DFT results

[r2SCAN+D4] Mg2ZnAl in P4mm, no. 99: DOS near E_F (about ±0.2 eV) = 0.364 states/eV per atom, avg. Fermi velocity v_F = 9.066 10⁵ m/s
[r2SCAN] U2Rh2Sn in P4/mbm, no. 127, ε_biax = +1.5% in the (001) plane: DOS near E_F (about ±0.2 eV) = 1.281 states/eV per atom, spin polarization around the Fermi energy = 48.23 %, maximum site-projected spin moment = 1.799 μB; vs expt.: unstrained U2Rh2Sn (P4/mbm): ordered moment = 0.5 μB (single crystal, for U, single-crystal neutron diffraction)
[optB86b-vdW] Mo2IrCo2Pt3 in Pmm2, no. 25: DOS near E_F (about ±0.2 eV) = 1.081 states/eV per atom, spin polarization around the Fermi energy = -11.41 %, maximum site-projected spin moment = 1.608 μB
[LDA] B2 TiAu in Pm-3m, no. 221 (remark: doubtful): DOS near E_F (about ±0.2 eV) = 1.763 states/eV per atom
[rMS-RPBEl] CrPd3 in I4/mmm: DOS near E_F (about ±0.2 eV) = 1.159 states/eV per atom, spin polarization around the Fermi energy = 65.09 %, maximum site-projected spin moment = 3.284 μB
[PBEsol] InAlB2P4 in P3m1, no. 156: DOS near E_F (about ±0.2 eV) = 0.144 states/eV per atom
[r2SCAN] Co2CuIn2 in I4/mmm, +1.2% uniaxial strain along [100]: DOS near E_F (about ±0.2 eV) = 0.638 states/eV per atom, spin polarization around the Fermi energy = -66.64 %, maximum site-projected spin moment = 1.768 μB
[r2SCAN] Ti5N4 in I4/m, no. 87, in the Hf5N4 lattice: DOS near E_F (about ±0.2 eV) = 0.504 states/eV per atom
[WC] Ti2CoPt2Si4 in P-3m1, no. 164: DOS near E_F (about ±0.2 eV) = 0.566 states/eV per atom
[WC] Al3Y3AgCuHg in P-6, no. 174: DOS near E_F (about ±0.2 eV) = 0.493 states/eV per atom
[r2SCAN] TiNbN2 in P4/mmm, no. 123: DOS near E_F (about ±0.2 eV) = 0.460 states/eV per atom, avg. Fermi velocity v_F = 7.969 10⁵ m/s
[vdW-DF-cx] Y2VCo2 in Immm, no. 71: DOS near E_F (about ±0.2 eV) = 1.171 states/eV per atom
[rVV10] Hf2MnSe3S3 in Cm, no. 8, in the Ti2MnSe3S3 lattice: DOS near E_F (about ±0.2 eV) = 0.198 states/eV per atom, spin polarization around the Fermi energy = -38.33 %, maximum site-projected spin moment = 2.663 μB
[r2SCAN] Mn2NiIn3 in P4/mmm, no. 123, ε_biax = +2% in the (110) plane: DOS near E_F (about ±0.2 eV) = 0.518 states/eV per atom, spin polarization around the Fermi energy = -38.43 %, maximum site-projected spin moment = 3.601 μB
[AM05] Nb4Ga3 in P6/mmm, +1% uniaxial strain along [1-100]: DOS near E_F (about ±0.2 eV) = 0.853 states/eV per atom
[HISS] Zr6Ge2N in P-31m, no. 162, (11-20)-plane biaxial strain: +2%, cell clamped out of plane: DOS near E_F (about ±0.2 eV) = 0.610 states/eV per atom, strain energy = 13.26 meV per atom, mean in-plane stress (negative in compression) = 4.977 GPa
[LDA] Sb2Te3 in R-3m, no. 166, ε_biax = -1.5% in the (10-10) plane: DOS near E_F (about ±0.2 eV) = 0.321 states/eV per atom
[LAK] B1 TaC: DOS near E_F (about ±0.2 eV) = 0.298 states/eV per atom, avg. Fermi velocity v_F = 10.16 10⁵ m/s
[r2SCAN] La3Ga4Sn2 in C2/m, no. 12: DOS near E_F (about ±0.2 eV) = 0.337 states/eV per atom
[vdW-DF2] Y8ON in C2, no. 5, (010)-plane biaxial strain: +3%, cell clamped out of plane: DOS near E_F (about ±0.2 eV) = 1.429 states/eV per atom
[r2SCAN+D3(BJ)] HfTe in P4/nmm, no. 129, ε_biax = +2.4% in the (001) plane: DOS near E_F (about ±0.2 eV) = 0.538 states/eV per atom, avg. Fermi velocity v_F = 3.209 10⁵ m/s, strain energy = 18.73 meV per atom, mean in-plane stress (negative in compression) = 4.902 GPa
[PBEsol] Ni2AgSn6 in C2/m, no. 12: DOS near E_F (about ±0.2 eV) = 0.425 states/eV per atom
[PBEsol+SOC] FeNiAs in P-62m, no. 189, moments aligned ↑↑↓: DOS near E_F (about ±0.2 eV) = 0.789 states/eV per atom, maximum site-projected spin moment = 1.994 μB, maximum magnitude of the site-projected orbital moment = 0.065 μB, total energy with respect to the ferromagnetically initialised state = 24.31 meV per Fe atom
[LDA] Zr2Si in I4/mcm, no. 140, +2.4% axial strain in the [110] direction: DOS near E_F (about ±0.2 eV) = 0.529 states/eV per atom
[PBEsol] RbRuS2 in C2/c, no. 15, pressurized to 6 GPa (remark: doubtful: the average over energy may be far from the value at the Fermi level itself, and can even change the other way): DOS near E_F (about ±0.2 eV) = 0.519 states/eV per atom
[MGGAC] Nb2Ta5 in I4/mmm, no. 139: DOS near E_F (about ±0.2 eV) = 1.315 states/eV per atom
[TPSS] AuCu5Sn2 in Pmm2: DOS near E_F (about ±0.2 eV) = 0.263 states/eV per atom
[vdW-DF2] Ca3LaTe4 in Cmmm, no. 65: DOS near E_F (about ±0.2 eV) = 0.354 states/eV per atom
[r2SCAN+D3(BJ)] Li2MgCuF6 in P4/mmm: DOS near E_F (about ±0.2 eV) = 0.113 states/eV per atom, spin polarization around the Fermi energy = -100 %, maximum site-projected spin moment = 0.773 μB
[HSE06] Sn2ZrS4Te2 in P-3m1, no. 164: DOS near E_F (about ±0.2 eV) = 0.175 states/eV per atom
[r2SCAN-L] AgAuNiSn in P3m1, no. 156, pressurized to 10 GPa: DOS near E_F (about ±0.2 eV) = 0.397 states/eV per atom
[r2SCAN] AlBiS in Cmc21, no. 36, ε_biax = -1% in the (001) plane: DOS near E_F (about ±0.2 eV) = 0.122 states/eV per atom, mean in-plane stress (negative in compression) = -0.929 GPa